Simulation summary

DFT (LDA) predicts that B2 CdAg (remark: without LO-TO splitting) has a highest zone-center phonon of 145 cm-1.

PET-OMAD-S (machine-learned potential) gives cubic AuAg2Cd (Fm-3m) (remark: without LO-TO splitting) a highest zone-center phonon of 150 cm-1.

GFN1-xTB (tight binding) predicts that trigonal In4GaAlN6 (P3m1) (remark: without LO-TO splitting) has a highest zone-center phonon of 514 cm-1.

PBE+D3(BJ) predicts that 2H-CuInO2 (P63/mmc) (remark: without LO-TO splitting) has a highest zone-center phonon of 695 cm-1. As measured, CuInO2 (3-layer polytype, R-3m) has a highest zone-centre phonon of 678 cm⁻¹ (powder, Raman).

MACE-MPA-0 (machine-learned potential) predicts that IrPtSi2 (Pmn21) (remark: without LO-TO splitting) has a highest zone-center phonon of 407 cm-1.

PBE+D3(BJ) predicts that monoclinic InSe (+2.25% (010) biaxial strain) (remark: without LO-TO splitting) has a highest zone-center phonon of 200 cm-1. When unstrained InSe (gamma (layered), R3m) is measured, the highest zone-centre phonon is 227 cm⁻¹ (Raman).

PET-MAD-S 1.6 (machine-learned potential) predicts that trigonal CsRbSnF6 (P3m1) (remark: without LO-TO splitting) has a highest zone-center phonon of 550 cm-1.

MACE-MPA-0+D3(BJ) (machine-learned potential) gives RbK5Br6 (C2/m) (remark: without LO-TO splitting) a highest zone-center phonon of 141 cm-1.

DFT-PBEsol gives tetragonal Sr2TiNbO6 (P4/mmm) (remark: without LO-TO splitting) a highest zone-center phonon of 749 cm-1.

GFN1-xTB (tight binding) gives monoclinic Al4Ga4P5As3 (Cm) (remark: without LO-TO splitting) a highest zone-center phonon of 385 cm-1.

PET-OMAD-S (machine-learned potential) predicts that Zr3As (P63/mmc) (remark: without LO-TO splitting) has a highest zone-center phonon of 236 cm-1.

PET-OMAD-S (machine-learned potential) predicts that tetragonal Li6ZnO4 (P42/nmc) (+1% (001) biaxial strain) (remark: without LO-TO splitting) has a highest zone-center phonon of 677 cm-1.

SevenNet-0 (machine-learned potential) gives θ-TaN (P-6m2) (+3% biaxial (0001) strain at constant perpendicular cell length) (remark: without LO-TO splitting) a highest zone-center phonon of 457 cm-1.

MACE-MPA-0 (machine-learned potential) gives tetragonal Sr3VMoO7 (I4mm) (remark: without LO-TO splitting) a highest zone-center phonon of 575 cm-1.

DFT-PBEsol gives tetragonal Th2In (I4/mcm) (remark: without LO-TO splitting) a highest zone-center phonon of 169 cm-1.

DFT (LDA) gives rhombohedral BiSbSe3 (R3m) (+1% (0001) biaxial strain) (remark: without LO-TO splitting) a highest zone-center phonon of 195 cm-1.